Calculated properties

Al in P31m, No. 157 by PBEsol → a 7.769 Å, cell parameter along the c axis 2.851 Å
LaCrOSe2 in C2/m, No. 12 by PBEsol+DMFT → largest lasting magnetic moment of any d shell in the paramagnetic regime 3.279 Bohr magnetons, largest instantaneous d-shell moment m_inst 3.495 Bohr magnetons
Ba3MgLa3Se8 in R-3m, No. 166, neutral point defect V_Ba, 30-atom cell, from the pure elements by PBEsol → ΔEf 2.87 eV
Mg4Ag3Ge in R-3m, No. 166 by HSE06 → computed band gap 0.00 eV
B20 RuGe, point defect Sn_Ge, 6.25% Sn by r2SCAN → a 4.877 Å, average bond length at the dopant site (13 nearest neighbors) 2.853 Å, per-atom volume change ΔV/V0 1.396 %
IrRh5S8 in I-4m2, No. 119, neutral point defect Rh_S (next to 1 Ir and 3 Rh), 28-atom cell by PBEsol → computed energy of the lowest unoccupied state relative to the highest occupied state 0.000 eV
Ca2IrB in R3m by r2SCAN → near-Fermi-level density of states (DOS, window half-width ≈ 0.4 eV) 0.559 states/eV per atom
Zr2Al2Si2C5 in R-3m, No. 166 by r2SCAN → near-Fermi-level density of states (DOS, window half-width ≈ 0.4 eV) 0.127 states/eV per atom
SrCa2Te3 in Immm by HSE06 → a 4.581 Å, length of lattice vector b 6.503 Å, cell parameter along the c axis 13.76 Å, calculated density 4.462 g/cc, average nearest-neighbor distance 3.202 Å, minimum interatomic distance 3.181 Å
Fe2Sb3 in R-3c, (10-11) surface, 7.8 Å film by HSE06 → computed band gap 0.00 eV
Nb6RuAu in Pm-3, No. 200, point defect Ag_Ru, 1 in 4 by vdW-DF3-opt1 (remark: doubtful: it includes the strain energy of another functional's geometry) → substitutional energy 1.56 eV
TiCo2Sn in P4/mmm by PBEsol → net magnetization 0.36 μ_B/atom; vs experiment: TiCo2Sn (L2_1 full Heusler, Fm-3m): saturation moment per atom 0.4875 μB
Hf3C2Sb in P63/mmc by TASK → near-Fermi-level density of states (DOS, window half-width ≈ 0.4 eV) 0.300 states/eV per atom
Co2CuSn4 (10-11) in R-3m, No. 166, 10.5 Å film by r2SCAN+rVV10 → work function Φ 4.51 eV
wurtzite-stannite Cu2CdGeS4 in Pmn21, No. 31, point defect Bi_Ge, 1 in 4 by r2SCAN → a 7.758 Å, length of lattice vector b 6.627 Å, cell parameter along the c axis 6.368 Å, average bond length at the dopant site (4 nearest neighbors) 2.622 Å, per-atom volume change ΔV/V0 3.415 %
Mg4Pd3In in P4/mmm, No. 123, point defect Al_Mg, 1 in 16 by PBEsol → substitutional energy -0.27 eV
AuAg2 in Immm, Cd substituting for Au, 1 in 9 by r2SCAN+SOC → near-Fermi-level density of states (DOS, window half-width ≈ 0.4 eV) 0.288 states/eV per atom
Ni4Al in Imma, No. 74 by EAM (force field) (remark: without LO-TO splitting) → maximum zone-center phonon frequency (no LO-TO splitting) 348 cm^-1
RbCuO2 (100) in Cmcm, No. 63, 4.9 Å film by vdW-DF3-opt2 → E_vac − E_VBM 3.15 eV
YbAuSb in P63mc, No. 186 by PBEsol → volume 23.2 Å³/atom; vs experiment: volume 22.87 Å³/atom (diffraction)
NaAgGa2S4 in I-4, No. 82, neutral point defect V_Ga (site 1 of 2), 32-atom cell by HSE06 → computed largest energy gap near the Fermi level 1.885 eV, computed energy of the lowest unoccupied state relative to the highest occupied state 0.428 eV, total spin moment ms of the cell 3 Bohr magnetons, maximum local spin moment 0.357 Bohr magnetons
InGa3V4O16 in C2, No. 5 by r2SCAN → InVO4–GaVO4 mixing energy (P2/c endmembers as reference) 13.23 meV per atom
FrRb4H5 in Immm, No. 71 by PBEsol → computed minimum vertical band gap 2.326 eV
Zr3O in R-3c, Pb substituting for Zr, 1 in 24 by HSE06 → substitutional energy 1.39 eV
stibnite Sb2S3 in Pnma, In substituting for Sb (5-fold site), 1 in 16 by PET-OMat-S+D3(BJ) (machine-learned potential) → substitutional energy -0.19 eV
Ti3GaCN in P-3m1, No. 164, point defect Ge_Ga, 1 in 8 by r2SCAN+rVV10 → near-Fermi-level density of states (DOS, window half-width ≈ 0.4 eV) 0.390 states/eV per atom
Zr2TiSn2Se10 in C2/m, sheet, 1 layer by r2SCAN+D3(BJ) → E_vac − E_VBM 6.00 eV
Sc5Ga2N7 in C2/m, No. 12, neutral point defect V_Ga, 42-atom cell, from the pure elements by r2SCAN → ΔEf 5.38 eV
Ge7Si5 in Pm, No. 6, neutral point defect Si_Ge (site 7 of 7), 24-atom cell, Si-rich by MACE-MPA-0 (machine-learned potential) → ΔEf 0.00 eV
ordered Rb0.5Li0.5Br in Immm, No. 71 by HSE06 → volume 32.1 Å³/atom; vs experiment: Rb0.5Li0.5Br (Cmcm): volume 31.56 Å³/atom (diffraction)
Mn6B2Si in Immm, neutral Si vacancy (10-fold site), 36-atom cell by HSE12 → near-Fermi-level density of states (DOS, window half-width ≈ 0.4 eV) 0.311 states/eV per atom, near-EF spin polarization -12.21 %, total spin moment ms of the cell 73.99 Bohr magnetons, maximum local spin moment 3.438 Bohr magnetons
In2GaP2Sb (100) in I-4m2, No. 119, 4.2 Å film by HSE06 → E_vac − E_VBM 4.89 eV